Computed values

[PET-MAD-S 1.6 (machine-learned potential)] Bi3AsS3 [P21/m]: V/N = 28 Å³ per atom
[DFT-r2SCAN] ScCo2 [P63/mmc, #194]: V/N = 14 Å³ per atom; vs experiment: ScCo2 (Fd-3m): volume = 13.63 Å³/atom (diffraction)
[DFT-r2SCAN] Tl2TeCl4IBr [I4, #79]: V/N = 32 Å³ per atom
[MACE-MPA-0 (machine-learned potential)] D0c Pt3Al: V/N = 15 Å³ per atom
[DFT-PBEsol] V4O2HF7 [P1, #1]: V/N = 11 Å³ per atom
[MACE-MPA-0 (machine-learned potential)] Ni2CoRu3Si4 [P2/m, #10]: V/N = 13 Å³ per atom
[DFT-r2SCAN] FeCo3Ni8 [P-31m, #162]: V/N = 11 Å³ per atom
[MACE-MPA-0 (machine-learned potential)] LiMnZrS4 [Imma, #74]: V/N = 21 Å³ per atom
[DFT-r2SCAN] Zr4AuAg [P4/mmm, #123]: V/N = 21 Å³ per atom
[DFT-r2SCAN] Ag2Au6Sn [Immm, #71]: V/N = 18 Å³ per atom
[DFT-r2SCAN] CsBiSSe [R3m, #160]: V/N = 32 Å³ per atom
[PET-OMat-S+D3(BJ) (machine-learned potential)] Li2HCl [R-3m, #166]: V/N = 12 Å³ per atom
[DFT-PBEsol] RbKNaSb [P-3m1, #164]: V/N = 38 Å³ per atom
[DFT-PBEsol] CsAlC2O6 [P-1, #2] (remark: doubtful: it relaxed to a cell whose proportions differ from the given one's by over 8%): V/N = 13 Å³ per atom
[DFT-HSE06] Li4AgCu [Amm2]: V/N = 16 Å³ per atom
[r2SCAN+D3(BJ)] ordered MoS1.5Se0.5 [P1, #1]: V/N = 18 Å³ per atom
[DFT-HSE06] KYTe4 [P4/nbm, #125]: V/N = 34 Å³ per atom
[PET-OMat-S (machine-learned potential)] CuGa4 [P3121, #152]: V/N = 18 Å³ per atom
[DFT-PBEsol] MgZnSn2P4O16 [C2/m]: V/N = 12 Å³ per atom
[r2SCAN+D3(BJ)] YClBr2 [C2/m, #12]: V/N = 34 Å³ per atom
[DFT-r2SCAN] Sc2RuNi [Fm-3m]: V/N = 16 Å³ per atom
[r2SCAN+D3(BJ)] MoRu6Al5 [Immm, #71]: V/N = 13 Å³ per atom
[MACE-MPA-0 (machine-learned potential)] ordered Mg0.5Hg0.5Se [Cm, #8]: V/N = 29 Å³ per atom
[DFT-PBEsol] Sc2Ru3Ni [R-3m, #166]: V/N = 15 Å³ per atom